Simulation summary

tetragonal SnInAgSe$_4$ (space group I-4, No. 82)
functional: r2SCAN+rVV10
ε(0): 10.9

Cu2HgSiSeS3 (space group Cm)
functional: HSE
calculated electronic band gap: 1.46 eV

orthorhombic Ga$_8$Pd$_3$Ho$_3$ (space group Immm, No. 71), (112) surface plane
functional: r²SCAN
work function Φ: 3.93 eV

Mn7Pt9 (space group I4/mmm)
functional: r²SCAN
G: 90 GPa
Young modulus: 233 GPa

MgMnGe (space group P4/nmm)
functional: r²SCAN
G: 45 GPa
Young modulus: 111 GPa

CaSO4 (space group P6222)
functional: r²SCAN
r2SCAN-BTE phonon thermal conductivity at 300 K, maximised over all directions: 3.54 W m-1 K-1

GaAlAsP (space group R3m)
functional: r²SCAN
bulk modulus: 82 GPa

rhombohedral InSb$_2$Te$_4$ (space group R-3m, No. 166), (0001) surface plane
functional: r2SCAN+rVV10
work function Φ: 4.66 eV

cubic RhPSe (space group P2$_1$3, No. 198)
functional: r2SCAN+rVV10
theoretical density: 7.21 g/cm^3
decomposition energy ΔE$_d$ (compound minus competing phases): 19 meV/atom
cohesive energy E$_c$: 4.76 eV atom⁻¹
expt.: density 7.26 g/cm³ (pyrite type, 298 K, ordered, X-ray density)

orthorhombic CoVAs (space group Pnma, No. 62)
functional: GGA-PBEsol
mean atomic volume: 12.4 Å^3/atom

monoclinic TaAuCa$_2$O$_6$ (space group P2$_1$/m, No. 11)
functional: HSE06 with spin-orbit coupling where it matters, averaged at 300 K, over all directions
direction-averaged hole mass from HSE06: 2.96 m0

Ca2Si2As3P (space group C2)
functional: HSE06, on the structure from r2SCANh
ε$_∞$ (HSE06): 8.90

AgBS2 (space group I-42d)
functional: ensemble Monte Carlo (on r2SCAN's valleys corrected by HSE06)
electron ⟨v⟩ over the first 50 nm travelled at F = 100 kV/cm: 1.81 10⁷ cm/s
electron v$_d$ (100 kV/cm): 1.62 10⁷ cm/s

orthorhombic AuRb$_3$Ge$_4$ (space group Pmmn, No. 59)
functional: r²SCAN
bulk modulus: 20 GPa

trigonal Al$_2$CaGe$_2$O$_8$ (space group P-3, No. 147)
functional: HSE
calculated minimum direct band gap: 5.78 eV

tetragonal AlFe$_5$Mn$_2$ (space group I4/mmm, No. 139)
functional: time-dependent LDA
energy of the dominant peak in the electron energy-loss spectrum from time-dependent DFT: 22.7 eV

orthorhombic Zn$_2$BaO$_3$ (space group Pna2$_1$, No. 33)
functional: r²SCAN
E$_f$: -2.05 eV atom⁻¹

triclinic V$_4$MgCu$_3$O$_{14}$ (space group P1, No. 1)
functional: Boltzmann equation in the hybrid HSE06
remark: without scattering by spins
ratio of maximum to minimum directional lattice thermal conductivity at 300 K from the Boltzmann transport equation with HSE06: 2.34
lattice contribution to the thermal conductivity at 300 K, minimized over direction (Boltzmann equation, HSE06 hybrid functional): 1.08 W m-1 K-1
orientation-averaged phonon thermal conductivity at 300 K calculated with the HSE06 hybrid functional: 1.93 W m-1 K-1

hexagonal Mn$_5$Ge$_3$ (space group P6$_3$/mcm, No. 193), (10-10) surface plane
functional: r²SCAN
surface formation energy: 1.38 J m⁻²

tetragonal Hg$_4$MgTe$_5$ (space group I-4m2, No. 119), temperature: 300
functional: Boltzmann equation in the hybrid HSE06
average phonon linewidth-to-frequency ratio at 300 K from the Boltzmann transport equation with HSE06: 4.78 %

orthorhombic GaHg$_2$AgS$_4$ (space group Pmn2$_1$, No. 31), (120) surface plane
functional: r2SCAN+rVV10
surface formation energy: 0.33 J m⁻²

tetragonal IrFe$_5$Si$_2$ (space group P-4m2, No. 115), (100) surface plane
functional: r²SCAN
surface formation energy: 2.09 J m⁻²

RuLuSr$_2$O$_6$ double perovskite
functional: r²SCAN
frequency of the lowest Γ-point optical mode: 85 cm-1

orthorhombic CrYO$_3$ (space group Pnma, No. 62)
functional: r²SCAN
calculated Kane energy parameter of the lowest vertical band-to-band transition: 0.00 eV

monoclinic Au$_2$Y$_5$ (space group C2/c, No. 15)
functional: r²SCAN
bulk modulus: 58 GPa

tetragonal Ag$_5$Sc$_4$La (space group P4/mmm, No. 123)
functional: Meep, on r2SCAN
wire-grid polarisation extinction ratio for 365 nm light: 17.8 dB
TM transmittance of the wire-grid polarizer at 365 nm: 62 %

NaLa6OsI12 (space group R-3)
functional: Boltzmann equation in r2SCAN
remark: without scattering by spins
lattice thermal conductivity anisotropy ratio κ$_{max}$/κ$_{min}$ at 300 K (BTE, r2SCAN): 1.02
lowest directional κ$_L$ at 300 K (r2SCAN, phonon BTE): 0.46 W m-1 K-1
direction-averaged lattice contribution to the thermal conductivity at 300 K from Boltzmann transport theory at the r2SCAN level: 0.46 W m-1 K-1

monoclinic SnZnAg$_2$SeS$_3$ (space group Cm, No. 8)
functional: r²SCAN
calculated electronic band gap: 0.49 eV

monoclinic Ti$_2$Te (space group C2/m, No. 12)
functional: r2SCAN, from the optical spectrum
conduction-electron plasma energy: 1.54 eV

monoclinic NbO$_5$P (space group Cc, No. 9)
functional: r²SCAN
mean atomic volume: 12.9 Å^3/atom
expt.: NbO5P (P4/n): volume 11.97 Å³/atom (diffraction)

Ta4MoMn (space group P4/mmm), (110) surface, no spin
functional: r²SCAN
work function Φ: 4.63 eV

tetragonal Zr4FePt (space group I422)
functional: r²SCAN
mean atomic volume: 19.9 Å^3/atom